{"formula": "Y6Bi17VO36", "sg": "P1", "case": "(100) surface", "xc": "DFT (r2SCAN)", "remark": "perhaps lowered by a distortion", "specific surface energy [J/m^2]": 0.45}
{"formula": "Er3CuAl3Si2", "sg": "P-62m", "case": "(21-31) surface", "xc": "DFT (LDA)", "specific surface energy [J/m^2]": 1.61}
{"formula": "RhBiTe", "sg": "P2_13, No. 198", "xc": "r²SCANh", "E_form [eV atom⁻¹]": -0.50}
{"formula": "Nb2S", "sg": "P4/nmm", "xc": "DFT (r2SCAN)", "crystallographic density D_x [g cm⁻³]": 6.83, "formation energy ΔE_cp relative to the most competing phases [meV atom⁻¹]": 27, "E_coh [eV atom⁻¹]": 6.02, "density of states at the Fermi level [per eV per atom]": 0.70}
{"formula": "TaS5", "sg": "Cmcm", "xc": "rev-vdW-DF2", "magnetization M [μB/atom]": 0.00}
{"formula": "cubic FeBaO3", "sg": "Pm-3m, No. 221", "xc": "DFT (r2SCAN)", "bulk modulus K [GPa]": 162, "experimental value": "bulk modulus 120 GPa (powder X-ray diffraction in a diamond-anvil cell to 50 GPa)"}
{"formula": "Cu2SiTe2Se", "sg": "Cmc2_1, No. 36", "xc": "r²SCAN+rVV10", "volume [Å³/atom]": 23.8}
{"formula": "SnCa6O8", "sg": "Fm-3m, No. 225", "case": "point defect Bi_Ca", "xc": "a hydrogen-like model (on r²SCAN's band mass)", "remark": "a hydrogen-like estimate", "HSE06 donor charge transition level below the conduction band minimum [eV]": 0.05}
{"formula": "CoMo4Ta5(105) surface", "sg": "P4/mmm, No. 123", "xc": "DFT (r2SCAN)", "specific surface energy [J/m^2]": 2.84}
{"formula": "Zn2TcTi3", "sg": "P-3m1, No. 164", "xc": "DFT (r2SCAN)", "E_form [eV atom⁻¹]": -0.36}
{"formula": "Y3SbO7", "sg": "Cmcm, No. 63", "xc": "hybrid DFT (HSE06)", "calculated E_gap [eV]": 4.86}
{"formula": "In3Sr7N2(151) surface", "sg": "Cmmm, No. 65", "xc": "DFT (r2SCAN)", "work function [eV]": 2.96}
{"formula": "AlMn3Nb2", "sg": "P6_3/mmc, No. 194", "case": "spin-unpolarized", "xc": "DFT (r2SCAN)", "bulk modulus K [GPa]": 224}
{"formula": "PtCuTe4", "sg": "P2/m, No. 10", "xc": "r²SCAN+rVV10", "crystallographic density D_x [g cm⁻³]": 8.74, "formation energy ΔE_cp relative to the most competing phases [meV atom⁻¹]": 20, "E_coh [eV atom⁻¹]": 3.56, "density of states at the Fermi level [per eV per atom]": 0.49}
{"formula": "gallium(III) sulfide", "sg": "R-3m, No. 166", "xc": "r²SCAN+D4", "volume [Å³/atom]": 18.9, "experimental value": "Ga2S3 (Cc): volume 21.34 Å³/atom (294 K, diffraction)"}
{"formula": "Zr2MgN", "sg": "R-3m, No. 166", "case": "point defect B_i", "xc": "DFT (r2SCAN)", "remark": "with one N atom pushed out of its site, with the framework broken", "E_b of one added B atom [eV]": 0.32}
{"formula": "WC-type niobium nitride", "case": "Te at infinite dilution", "xc": "DFT (r2SCAN)", "solution energy of Te on the N site [eV]": 7.26, "ΔH_sol(Te on N site) at saturation [eV]": 7.87, "change in supercell volume on replacing one nitrogen atom with tellurium [Å^3]": 21.8}
{"formula": "BaIrAgH6", "sg": "F-43m", "xc": "hybrid DFT (HSE06)", "calculated minimum vertical gap between the valence and conduction bands [eV]": 4.63}
{"formula": "RhRuSc2", "sg": "Fm-3m, No. 225", "xc": "DFT (r2SCAN)", "shear modulus G [GPa]": 67, "elastic modulus (E) [GPa]": 176}
{"formula": "Mo3S3I", "sg": "R-3, No. 148", "xc": "r²SCAN+rVV10", "bulk modulus K [GPa]": 58}
{"formula": "Ga2Zr6O", "sg": "Fm-3m, No. 225", "xc": "DFT (r2SCAN)", "crystallographic density D_x [g cm⁻³]": 6.85, "formation energy ΔE_cp relative to the most competing phases [meV atom⁻¹]": 138, "E_coh [eV atom⁻¹]": 5.62}
{"formula": "HgGeS(001) surface", "sg": "Pmmn, No. 59", "xc": "r²SCAN+rVV10", "remark": "perhaps lowered by a distortion", "specific surface energy [J/m^2]": 0.31}
{"formula": "Be2PbK2F8", "sg": "R-3m, No. 166", "xc": "r²SCAN+rVV10", "conduction-band effective mass [m_e]": 1.39}
{"formula": "Ba2Zn2P2O11Se", "sg": "P2_1/c, No. 14", "xc": "r²SCAN+U, at the ground state's structure", "estimated energy separation from the Ce³⁺ 5d state to the conduction band minimum [eV]": 0.98}